With DFT (LDA), we obtain for wurtzite AlN with B on 4.17% of the cation sites ((0001) film at +2% biaxial strain, one quasi-random Al46B2N48 cell) (remark: not checked against measurements) a unit-cell edge length a of 3.128 Å and a lattice constant c of 4.848 Å.

With DFT (LDA), we obtain for wurtzite-type Al0.67Sc0.33N with boron substituted on 16.7% of the cation sites ((0001) film, +1% biaxial strain, one Al24Sc16B8N48 SQS) (remark: not checked against measurements) a unit-cell edge length a of 3.231 Å and a lattice constant c of 4.725 Å.

With DFT (PBEsol), we obtain for wurtzite AlN with 8.33% Zn and 8.33% Si on the cation sublattice ((0001) film, +3% biaxial strain, one Al40Zn4Si4N48 SQS) (remark: not checked against measurements) a unit-cell edge length a of 3.202 Å and a lattice constant c of 4.898 Å.

Calculations on V2B3 (space group Cmcm) with DFT (r2SCAN) yield a lattice parameter along the a axis of 3.0221 Å, a cell parameter along the b axis of 18.3334 Å and a lattice parameter c of 2.9694 Å. Experimentally, V2B3 (Cmcm) has a = 3.06, b = 18.429, c = 2.984 Å (diffraction, on the paper's own axes).